Computed values

orthorhombic Cd4La in Fmmm was studied in DFT (PBEsol), where its lattice constant a equals 6.267 Å, its b-axis lattice constant equals 6.277 Å, its unit cell dimension c equals 12.53 Å, its density equals 7.929 g/cc, its average distance from each atom to its closest neighbor equals 2.906 Å and its mean interatomic distance between cadmium and its 5 nearest neighbouring atoms equals 2.857 Å. Within DFT (PBEsol), monoclinic ordered Zr0.5Ti0.5GeSi in C2 is found to have a lattice constant a of 5.020 Å, a b-axis lattice constant of 8.565 Å, a unit cell dimension c of 5.080 Å, a density of 5.951 g/cc, an average distance from each atom to its closest neighbor of 2.629 Å and an interaxial angle β in the conventional cell of 119.5 °. monoclinic ordered W0.5Mo0.5Se1.5Te0.5 in C2/m was studied in r2SCAN+D3(BJ), where its lattice constant a equals 27.31 Å, its b-axis lattice constant equals 3.356 Å, its unit cell dimension c equals 5.809 Å, its density equals 8.197 g/cc, its average distance from each atom to its closest neighbor equals 2.559 Å and its interaxial angle β in the conventional cell equals 101.3 °. Within DFT (PBEsol), an oxygen dopant on a fluorine site (OF) in fluorite CaF2 (1 in 32) is found to have a lattice constant a of 5.425 Å, an average distance from the dopant site to its 4 nearest neighbors of 2.367 Å and a volumetric strain based on volume per atom of 0.277 %. Within DFT (PBE), a tungsten dopant on a molybdenum site (WMo) in rhombohedral CMoNNb in R3m (1 in 7) is found to have a lattice constant a of 3.145 Å, a unit cell dimension c of 15.26 Å, an average distance from the dopant site to its 3 nearest neighbors of 2.096 Å and a volumetric strain based on volume per atom of 0.064 %. C in Fd-3m was studied in DFT (PBEsol), where its lattice constant a equals 3.551 Å, its density equals 3.563 g/cc, its average distance from each atom to its closest neighbor equals 1.538 Å and its smallest separation between two non-hydrogen atoms equals 1.538 Å. In experiments on C (Fd-3m), a = 3.567 Å (diamond, 298 K, natural specimen, X-ray diffraction) and the density is 3.52 g/cm³ (diamond, CVD). Within DFT (r2SCAN), AlCV2 MAX phase is found to have a lattice constant a of 2.886 Å and a unit cell dimension c of 13.12 Å. Experiment gives it a = 2.911, c = 13.101 Å (single crystal, single-crystal X-ray diffraction). tetragonal C2Hf3N in I4/mmm was studied in DFT (PBEsol), where its lattice constant a equals 3.229 Å and its unit cell dimension c equals 13.72 Å. A bromine dopant on a sulfur site (BrS) (site 2 of 2) in trigonal ordered In0.75Ga0.25Se0.5S0.5 in P3m1 (1 in 8) was studied in PBE+D3(BJ), where its lattice constant a equals 3.912 Å, its unit cell dimension c equals 16.26 Å, its average distance from the dopant site to its 3 nearest neighbors equals 2.857 Å and its volumetric strain based on volume per atom equals 1.474 %. Within DFT (PBE), NbN in Fm-3m is found to have a lattice constant a of 4.418 Å, a density of 8.234 g/cc, an average distance from each atom to its closest neighbor of 2.209 Å and a mean interatomic distance between nitrogen and its 6 nearest neighbouring atoms of 2.209 Å. In the lab, it shows a = 4.388 Å (fcc) and a density of 8.43 g/cm³ (B1 (NaCl)). orthorhombic N3Nb2Ti in Cmcm was studied in DFT (r2SCAN), where its lattice constant a equals 2.963 Å, its b-axis lattice constant equals 15.36 Å, its unit cell dimension c equals 5.422 Å, its density equals 7.419 g/cc, its average distance from each atom to its closest neighbor equals 2.172 Å and its shortest interatomic distance equals 2.153 Å. tetragonal Ga5Pd in I4/mcm was studied in DFT (r2SCAN), where its lattice constant a equals 6.429 Å and its unit cell dimension c equals 9.927 Å. Experiment gives it a = 6.435, c = 9.987 Å (powder XRD). Within DFT (r2SCAN), hcp Ag in P63/mmc is found to have a lattice constant a of 2.904 Å, a unit cell dimension c of 4.755 Å, a density of 10.31 g/cc, an average distance from each atom to its closest neighbor of 2.904 Å and a shortest interatomic distance of 2.904 Å. Experimentally, Ag (P63/mmc) has a = 2.93, c = 4.79 Å (diffraction). Experimentally, Ag (Fm-3m) has a density of 10.5 g/cm³ (bulk). Within DFT (PBEsol), orthorhombic Mg2O4Zr in Imma is found to have a lattice constant a of 6.048 Å, a b-axis lattice constant of 6.306 Å and a unit cell dimension c of 8.652 Å. A germanium dopant on an arsenic site (GeAs) in tetragonal As2CaCo2 in I4/mmm (25% Ge) was studied in DFT (PBE), where its lattice constant a equals 4.017 Å, its unit cell dimension c equals 10.24 Å, its average distance from the dopant site to its 4 nearest neighbors equals 2.342 Å and its volumetric strain based on volume per atom equals -0.470 %. Within DFT (r2SCAN), In3Ga4P5As2 in Cm is found to have a lattice constant a of 17.62 Å, a b-axis lattice constant of 4.024 Å and a unit cell dimension c of 9.876 Å. rhombohedral ordered PbS0.75Se0.25 in R-3m was studied in DFT (PBEsol), where its lattice constant a equals 4.205 Å, its unit cell dimension c equals 41.19 Å, its density equals 7.930 g/cc, its average distance from each atom to its closest neighbor equals 2.963 Å and its shortest interatomic distance equals 2.952 Å. Within DFT (r2SCAN), In2GaP2Bi in P3m1 is found to have a lattice constant a of 4.271 Å and a unit cell dimension c of 10.47 Å. monoclinic ordered Cd0.75Zn0.25O in C2/m was studied in DFT (PBE), where its lattice constant a equals 10.95 Å, its b-axis lattice constant equals 3.288 Å, its unit cell dimension c equals 5.728 Å, its density equals 7.637 g/cc, its average distance from each atom to its closest neighbor equals 2.269 Å and its interaxial angle β in the conventional cell equals 100.1 °. Within DFT (PBEsol), rhombohedral BeMgS4Zn2 in R3m is found to have a lattice constant a of 3.744 Å and a unit cell dimension c of 37.06 Å. monoclinic ordered BiSbSe1.5Te0.5S in Pm was studied in PBE+D3(BJ), where its lattice constant a equals 7.045 Å, its b-axis lattice constant equals 4.071 Å, its unit cell dimension c equals 9.794 Å, its density equals 6.638 g/cc, its average distance from each atom to its closest neighbor equals 2.817 Å and its interaxial angle β in the conventional cell equals 103.8 °. An isolated sheet of Bi4Sb2Te9 was studied in DFT (r2SCAN), where its lattice constant a equals 4.362 Å, its b-axis lattice constant equals 11.57 Å and its thickness d from the bottommost to the topmost atom equals 7.562 Å. Within DFT (PBE), As substituting for Si in Ti2SiGe in Pmmm (1 in 8) is found to have a lattice constant a of 3.668 Å, a b-axis lattice constant of 3.747 Å, a unit cell dimension c of 4.551 Å, an average distance from the dopant site to its 12 nearest neighbors of 2.883 Å and a volumetric strain based on volume per atom of 1.261 %. monoclinic CdLiO4P in C2 (under +1.6% of biaxial strain in the (110) plane) was studied in DFT (PBE), where its lattice constant a equals 7.002 Å, its b-axis lattice constant equals 7.728 Å and its unit cell dimension c equals 5.033 Å. Within DFT (PBE), a vanadium dopant on a titanium site in orthorhombic Si4TaTi in F222 (1 in 6) is found to have a lattice constant a of 4.795 Å, a b-axis lattice constant of 8.326 Å, a unit cell dimension c of 8.616 Å, an average distance from the dopant site to its 14 nearest neighbors of 2.833 Å and a volumetric strain based on volume per atom of -0.683 %. A hafnium dopant on a tungsten site (HfW) in orthorhombic Ge2W in Immm (under +0.8% of biaxial strain in the (100) plane, 1 in 9) was studied in DFT (PBE), where its lattice constant a equals 3.354 Å, its b-axis lattice constant equals 3.370 Å, its unit cell dimension c equals 8.357 Å, its average distance from the dopant site to its 10 nearest neighbors equals 2.791 Å and its volumetric strain based on volume per atom equals 0.835 %. trigonal CIn2O in P3m1 was studied in DFT (PBE), where its lattice constant a equals 3.702 Å, its unit cell dimension c equals 5.749 Å, its density equals 6.271 g/cc, its average distance from each atom to its closest neighbor equals 2.211 Å and its shortest interatomic distance equals 2.191 Å. A silicon dopant on a nitrogen site (SiN) (next to 3 Ga and 1 Sc) in hexagonal Ga2N3Sc in P63mc (1 in 24) was studied in DFT (PBE), where its lattice constant a equals 3.336 Å, its unit cell dimension c equals 16.26 Å, its average distance from the dopant site to its 4 nearest neighbors equals 2.405 Å and its volumetric strain based on volume per atom equals 2.765 %. triclinic HfO4W in P-1 was studied in DFT (PBE), where its lattice constant a equals 5.012 Å, its b-axis lattice constant equals 5.138 Å, its unit cell dimension c equals 5.366 Å, its density equals 10.52 g/cc, its average distance from each atom to its closest neighbor equals 2.058 Å and its shortest interatomic distance equals 2.005 Å. Within DFT (PBE), a chlorine dopant on an oxygen site (ClO) in tetragonal CuO in P42/mmc (under +1% of biaxial strain in the (001) plane, 6.25% Cl) is found to have a lattice constant a of 2.988 Å, a unit cell dimension c of 5.260 Å, an average distance from the dopant site to its 4 nearest neighbors of 2.250 Å and a volumetric strain based on volume per atom of 2.328 %. An iodine dopant on a tellurium site (ITe) (site 5 of 6) in a sheet of BiSb3Te6 (1 in 12) was studied in DFT (PBEsol), where its lattice constant a equals 4.271 Å, its b-axis lattice constant equals 7.550 Å, its thickness d from the bottommost to the topmost atom equals 7.548 Å, its average distance from the dopant site to its 3 nearest neighbors equals 3.234 Å and its relative change in area per atom equals 2.496 %. Within DFT (LDA), Y6GaB2Pb in P4/mmm is found to have a lattice constant a of 4.896 Å, a unit cell dimension c of 9.795 Å, a density of 5.884 g/cc, an average distance from each atom to its closest neighbor of 2.642 Å and a mean interatomic distance between boron and its 6 nearest neighbouring atoms of 2.449 Å.